At the r²SCAN+U level, molybdic anhydride (MoO3) in #8 (treated as non-magnetic) shows a volume per atom of 13.7 Å³ per atom. When MoO3 (Pnma) is measured, the volume is 12.69 Å³/atom (diffraction).
According to r2SCAN meta-GGA, NaMg4CuAg4 in P4/m has a volume per atom of 18.2 Å³ per atom.
At the r²SCAN+U level, KY2NiO5 in #71 shows a volume per atom of 13.1 Å³ per atom.
At the DFT (PBE) level, beta-sodium metagallate shows a volume per atom of 13.7 Å³ per atom. Experimentally, it has a volume of 13.12 Å³/atom (diffraction).
At the r2SCAN meta-GGA level, Li3FeVO5 in #8 shows a volume per atom of 8.6 Å³ per atom.
According to r2SCAN meta-GGA, TaRhSn in P-62m has a volume per atom of 17.2 Å³ per atom.
At the r2SCAN meta-GGA level, YFePt2 in P63/mmc shows a volume per atom of 18.6 Å³ per atom.
According to PBE+U, Fe2OF4 in #10 has a volume per atom of 13.9 Å³ per atom.
According to r2SCAN meta-GGA, YPtSn in Pnma has a volume per atom of 21.8 Å³ per atom.
According to r2SCAN meta-GGA, hexagonal strontium nickelate in #194 has a volume per atom of 11.9 Å³ per atom.
At the HSEsol level, SmAgTe2 in #164 shows a volume per atom of 28.6 Å³ per atom.
According to DFT (PBE), double perovskite La2ZnRhO6 has a volume per atom of 12.8 Å³ per atom. Experiment gives it a volume of 12.50 Å³/atom (diffraction).
According to r2SCAN meta-GGA, LuAl3O6 in #146 has a volume per atom of 9.5 Å³ per atom.
According to r2SCAN meta-GGA, Nb2Mo2O11 in #12 has a volume per atom of 14.2 Å³ per atom.
At the r2SCAN meta-GGA level, PbBi2TiO6 in #4 shows a volume per atom of 16.3 Å³ per atom.
According to r²SCAN+U, Sr2NiO3Cl in #129 has a volume per atom of 15.4 Å³ per atom.